First-principles data

r2SCAN meta-GGA predicts that InBa2AgO4 [P4/mmm] has a volume of 19 Å³/atom.
r2SCAN meta-GGA predicts that Na2MnSiO4 [Pc] has a volume of 13 Å³/atom.
r2SCAN meta-GGA predicts that CrAgRbO4 [P1] has a volume of 17 Å³/atom.
r2SCAN meta-GGA predicts that Al2TlClF6 [P4bm] has a volume of 14 Å³/atom.
r2SCAN meta-GGA predicts that MoFeLa2O6 [P2_1/c] has a volume of 13 Å³/atom.
r2SCAN+U gives AgAsF6 [R-3] a volume of 14 Å³/atom.
r2SCAN meta-GGA gives Ir2Sn3Te3 [R-3] a volume of 26 Å³/atom.
In experiments on SnPtHf (F-43m), the volume is 20.94 Å³/atom (diffraction). r2SCAN+rVV10 predicts that half-Heusler SnPtHf has a volume of 21 Å³/atom.
r2SCAN meta-GGA predicts that U2Hf6N7 [Fm-3m] has a volume of 13 Å³/atom.
r2SCAN meta-GGA predicts that Bi3Hg3CaNa2 [P6_3/mcm] has a volume of 31 Å³/atom.
r2SCAN meta-GGA predicts that WTa4C3 [Cmcm] (spin polarisation off) has a volume of 13 Å³/atom.
r2SCAN meta-GGA predicts that MgPt3B [P-62m] has a volume of 14 Å³/atom.